DFT results

Calculations on SrPtZn (space group P-6m2) with MACE-MPA-0 (machine-learned potential) yield an elastic stiffness c44 of 24.32 GPa, an isotropic Poisson ratio (VRH) of 0.322, a polycrystalline P-wave velocity of 3.274 km s⁻¹, an isotropic aggregate V_S of 1.677 km s⁻¹ and a θ_D^el of 193.2 K.
With PET-OMat-S+D3(BJ) (machine-learned potential), we obtain for Hg5SeTe4 (space group I-4) an elastic stiffness c44 of 20.11 GPa, a highest zone-center phonon frequency of the computed cell of 156.7 cm⁻¹, an isotropic Poisson ratio (VRH) of 0.349, a polycrystalline P-wave velocity of 2.716 km s⁻¹, an isotropic aggregate V_S of 1.309 km s⁻¹ and a θ_D^el of 135.2 K.
With PET-OMat-S (machine-learned potential), we obtain for tetragonal ScAuAg (space group P4/nmm) an elastic stiffness c44 of 49.31 GPa and an isotropic Poisson ratio (VRH) of 0.310.
With DFT-PBEsol, we obtain for tetragonal VGeO4 (space group I41md) an elastic stiffness c44 of 138.5 GPa, a highest zone-center phonon frequency of the computed cell of 768.0 cm⁻¹, a maximum local spin moment of 0.842 Bohr magnetons, an isotropic Poisson ratio (VRH) of 0.290, a polycrystalline P-wave velocity of 8.526 km s⁻¹ and an isotropic aggregate V_S of 4.638 km s⁻¹.
With EAM (force field), we obtain for rhombohedral Pt2Ag3 (space group R-3m) an elastic stiffness c44 of 36.53 GPa, an isotropic Poisson ratio (VRH) of 0.359, a polycrystalline P-wave velocity of 3.844 km s⁻¹, an isotropic aggregate V_S of 1.800 km s⁻¹ and a θ_D^el of 241.4 K.
With DFT-r2SCAN, we obtain for L12 Fe3Ga (space group Pm-3m) an elastic stiffness c44 of 129.0 GPa, a maximum local spin moment of 2.554 Bohr magnetons and an isotropic Poisson ratio (VRH) of 0.350. Measurements on Fe3Ga (Fm-3m) find an ordered moment of 2.5 μB (for Fe).
With PET-OMAD-S (machine-learned potential), we obtain for rhombohedral ordered Cd0.25Zn0.75Se0.75Te0.25 (space group R3m) an elastic stiffness c44 of 19.61 GPa, a highest zone-center phonon frequency of the computed cell of 201.7 cm⁻¹, an isotropic Poisson ratio (VRH) of 0.317, a polycrystalline P-wave velocity of 3.947 km s⁻¹, an isotropic aggregate V_S of 2.044 km s⁻¹ and a θ_D^el of 232.6 K.
With SevenNet-0 (machine-learned potential), we obtain for trigonal RuAgF6 (space group P-31c) an elastic stiffness c44 of 10.36 GPa and an isotropic Poisson ratio (VRH) of 0.242.